vacancy-ordered double perovskite cesium hexabromoplatinate(110) surface in Fm-3m, No. 225, thickness t = 3.8 Å by r2SCAN meta-GGA → computed Eg 2.09 eV [measured: bulk Cs2PtBr6 (Fm-3m): optical gap 1.88 eV (powder)]
BiSb3Se4Te2, neutral vacant Se site (Va_Se) (site 1 of 4) in a sheet, supercell of 20 atoms by DFT (PBEsol) → IP 4.85 eV
PdTiSi2 in Pmc21, No. 26 by DFT (PBEsol) → lattice parameter along the a axis 3.728 Å, b 4.757 Å, length of lattice vector c 6.529 Å, ρ_calc 6.036 g/cm3, avg. NN distance rNN 2.441 Å, minimum atomic pair distance r_min 2.434 Å
ReP3 in Pnma by DFT (PBE) → atomic volume 15.7 Å3/atom